Simulation summary

AlBrI2 in Cm, neutral point defect Al_i, 36 atoms/cell by HSE06+D3(BJ) -> calculated largest E_g near the Fermi energy 1.458 eV, calculated HOMO-LUMO gap 0.838 eV, net μ_spin per cell 1 Bohr magnetons, highest spin magnetic moment among all atomic sites 0.117 Bohr magnetons
calcium lanthanum oxide (CaLa2O4) in Fd-3m by PBEsol -> calculated largest E_g near the Fermi energy 3.798 eV, calculated HOMO-LUMO gap 3.798 eV
ZrSSe in P63mc, neutral point defect v_Se, 24 atoms/cell by HSE06+D3(BJ) (remark: doubtful: a hybrid seldom loses a moment, so this one has probably kept a false state from its start) -> calculated largest E_g near the Fermi energy 1.015 eV, calculated HOMO-LUMO gap 0.071 eV, net μ_spin per cell 0.000 Bohr magnetons, highest spin magnetic moment among all atomic sites 0.002 Bohr magnetons; vs observed: undoped ZrSSe (alloy, P-3m1): band gap = 1.32 eV (optical absorption)
ordered Zr0.75Hf0.25O2 in Pmm2, neutral point defect v_O (site 1 of 6), 24 atoms/cell by PBE0@PBE -> calculated largest E_g near the Fermi energy 3.477 eV, calculated HOMO-LUMO gap 2.681 eV
MnB2TiO6 in R-3, neutral Ti vacancy, 40-atom cell by HSE06 (remark: doubtful) -> calculated largest E_g near the Fermi energy 1.322 eV
copper mercury tin sulfide (Cu2HgSnS4) in I-42m by HISS -> calculated largest E_g near the Fermi energy 1.367 eV, calculated HOMO-LUMO gap 1.367 eV; vs observed: band gap = 0.83 eV (powder, UV/Vis/NIR diffuse reflectance)
calcium yttrium selenide (CaY2Se4) in P2/m, point defect P_Se (5-fold site), substituted fraction x = 1/16 by DD-RSH-CAM -> calculated largest E_g near the Fermi energy 1.162 eV, calculated HOMO-LUMO gap 1.051 eV, net μ_spin per cell 1 Bohr magnetons, highest spin magnetic moment among all atomic sites 0.534 Bohr magnetons
sodium cadmium tin bromide (Na2CdSnBr6) in R3 by r2SCAN -> calculated largest E_g near the Fermi energy 2.563 eV, calculated HOMO-LUMO gap 2.563 eV
ordered PbS0.125Se0.875 in Pmmm, neutral point defect v_Pb (site 4 of 4), 32 atoms/cell by LC-ωPBE (remark: doubtful: differences from other cells or methods may come from unequal k-meshes, smearings or other settings) -> calculated largest E_g near the Fermi energy 4.350 eV, net μ_spin per cell 2 Bohr magnetons, highest spin magnetic moment among all atomic sites 0.136 Bohr magnetons
strontium tantalum fluoride (SrTaF7) in P21/m, point defect Cl_F (site 3 of 5), substituted fraction x = 1/28 by r2SCAN -> calculated largest E_g near the Fermi energy 4.927 eV, calculated HOMO-LUMO gap 4.927 eV
LaCu3S3 in R-3, Se substituting for S, 1 in 12 by HSE06 -> calculated largest E_g near the Fermi energy 2.161 eV, calculated HOMO-LUMO gap 2.161 eV
barium manganese zinc fluoride (BaMnZnF6) in P312, neutral point defect v_F, 27 atoms/cell by AM05 -> calculated largest E_g near the Fermi energy 0.882 eV, calculated HOMO-LUMO gap 0.882 eV
lithium cobalt oxide (Li6CoO4) in P42/nmc by r2SCAN -> calculated largest E_g near the Fermi energy 1.702 eV, calculated HOMO-LUMO gap 1.702 eV
rubidium lithium oxide (RbLiO) in Pnma, point defect As_O, substituted fraction x = 1/8 by PBEsol -> calculated largest E_g near the Fermi energy 1.328 eV, calculated HOMO-LUMO gap 0.016 eV
BeCd3S4 in P-43m, Bi substituting for S, 1 in 16 by r2SCAN+D3(BJ)-ATM -> calculated largest E_g near the Fermi energy 0.829 eV, calculated HOMO-LUMO gap 0.000 eV
magnesium silver tin selenide (MgAg2SnSe4) in I-4, point defect Ga_Sn, substituted fraction x = 1/4 by HSE06 -> calculated largest E_g near the Fermi energy 1.323 eV, calculated HOMO-LUMO gap 0.000 eV